compound & space group & system & functional & remark & result & observed \\
\hline
O4VZn2 & Fd-3m & - & PBEsol & - & volume 10.5 Å³ per atom & - \\
Br6PbRbTl & P312 & +1.5% biaxial (11-20) strain at constant perpendicular cell length & r2SCAN+rVV10 & - & energy relative to the unstrained cell 1.518 meV/atom; mean in-plane stress, positive in tension 0.405 GPa & - \\
AlGaPSb & Pmc21 & at the lattice parameters of GaAlAsSb & TASK & - & calculated smallest direct gap 0.972 eV & - \\
CaI3Tl & P21/m & - & vdW-DF3-opt1 & - & volume 39.9 Å³ per atom & - \\
BiNbO4 & Pbcn & at the lattice parameters of BiVO4 & r²SCAN & - & mean distance to the nearest neighbour 1.968 Å; mean distance from the Nb site to its 4 nearest neighbours 1.911 Å & - \\
Nb6TaTi & Amm2 & - & r²SCAN & - & volume 17.9 Å³ per atom & - \\
AsBCa3O3 & P63/mmc & - & PBEsol & - & elastic Debye temperature 491.6 K & - \\
HfNiP & P-6m2 & - & HISS & - & density of states within about 0.2 eV of the Fermi level 0.407 states/eV per atom; mean Fermi velocity 5.451 10⁵ m/s & - \\
ordered SnSe0.5S0.5 & I41/amd & - & PBEsol & - & lowest optical phonon at the zone centre (negative if imaginary) -38.73 cm⁻¹ & - \\
MgHg2S3 & Immm & - & PBEsol & without LO-TO splitting & top optical phonon 255 cm⁻¹ & - \\
ordered Hf0.5Ti0.5Al & P4/mmm & - & PBEsol & - & lowest optical phonon at the zone centre (negative if imaginary) 210.4 cm⁻¹; resistivity from phonons at 300 K (in the basal plane) 20.04 μΩ cm; resistivity from phonons at 300 K (along c) 33.93 μΩ cm; electron-phonon coupling constant λ 0.522; electrons' mean free path at 300 K 4.494 nm & - \\
Au2InSScSe3 & P1 & - & PET-MAD-S 1.6 (machine-learned potential) & - & volume 24.6 Å³ per atom & - \\
Au2GaMn & Fm-3m & +2.4% [110] uniaxial strain, lateral dimensions fixed & HSE06 & - & calculated band gap 0.00 eV & - \\
LiSrZn & P4/nmm & at the lattice parameters of SrMgZn & HSE06 & - & density of states within about 0.2 eV of the Fermi level 0.697 states/eV per atom & - \\
ClNSr2 & P63/mmc & at the lattice parameters of Ca2NCl & optPBE-vdW & - & calculated band gap 1.65 eV & - \\
InMg2NaSe4 & I-42m & - & PET-OMAD-S (machine-learned potential) & - & bulk modulus 38 GPa & - \\
In4NiPd2 & R-3m & at the lattice parameters of Pd2NiSn4 & r²SCAN & without LO-TO splitting & top optical phonon 212 cm⁻¹ & - \\
CuSn5 & Cmmm & - & PET-OMat-S (machine-learned potential) & - & volume 25.1 Å³ per atom & - \\
AlCaGeH & P3m1 & - & r2SCAN+D3(BJ) & - & volume 17.5 Å³ per atom & - \\
S2Sc2Te & Immm & +4.5% isotropic strain within the (100) plane & PET-OMAD-S (machine-learned potential) & - & volume 25.8 Å³ per atom & - \\
La2O3 & R-3c & - & r²SCAN & - & volume 17.6 Å³ per atom & La2O3 (Ia-3): volume = 18.62 Å³/atom (diffraction) \\
NiRhRu & I4mm & - & HSE06 & - & density of states within about 0.2 eV of the Fermi level 0.758 states/eV per atom; mean Fermi velocity 5.611 10⁵ m/s & - \\
CTaTi & Cm & - & HISS & - & volume 13.2 Å³ per atom & - \\
tetragonal rutile O2Sn & - & +1.6% uniaxial strain parallel to [110] & rigid-ion Morse (force field) & without LO-TO splitting & top optical phonon 842 cm⁻¹ & unstrained O2Sn (rutile, P42/mnm): highest zone-centre phonon = 779.5 cm⁻¹ (powder, 80 K, Raman spectroscopy) \\